{"compound": "Sb₂SeTe₂", "system": "freestanding sheet, +0.5% uniaxial strain along the shortest lattice vector", "method": "DFT (PBEsol)", "total energy per atom referenced to zero strain [meV/atom]": 0.138, "uniaxial stress (tension positive) [N/m]": 0.307}
{"compound": "ZrPdSi₂", "space_group": "No. 31", "method": "DFT (PBEsol)", "maximum distance from Si to its first-shell neighbors [angstrom]": 2.917}
{"compound": "Pb₂SeTe", "space_group": "No. 166", "expt.": "PbSe0.5Te0.5 (alloy, Fm-3m): band gap = 0.3 eV (300 K, optical gap)", "method": "rev-vdW-DF2", "calculated VBM–CBM gap [eV]": 0.55}
{"compound": "Ti3Nb3Al2C4", "space_group": "P-3m1", "system": "+2% biaxial strain in the (0001) plane", "method": "DFT (PBEsol)", "electronic DOS in a window of about ±0.4 eV centered on the Fermi energy [states/eV per atom]": 0.330, "total energy per atom referenced to zero strain [meV/atom]": 12.83, "average in-plane stress (tensile positive) [GPa]": 7.915}
{"compound": "Mg₂Cd₄SeTe₅", "space_group": "No. 25", "method": "PBEsol+D3(BJ)", "mean atomic volume [Å^3/atom]": 31.5}
{"compound": "hexagonal Ni₂In", "space_group": "No. 194", "method": "DFT (PBEsol)", "remark": "doubtful", "electronic DOS in a window of about ±0.2 eV centered on the Fermi energy [states/eV per atom]": 0.653}
{"compound": "YLuAl2O6", "space_group": "I-42m", "method": "DFT (PBE)", "remark": "doubtful: it includes the strain energy of another functional's geometry", "formation energy from the elements [eV/atom]": -3.22}
{"compound": "Mn₃Ru₃In₂C₂", "space_group": "No. 99", "system": "[001], [110] shear strain component = +3.6%", "method": "MACE-MPA-0 (machine-learned potential)", "total energy per atom referenced to zero strain [meV/atom]": 4.013, "shear stress τ [GPa]": 2.691}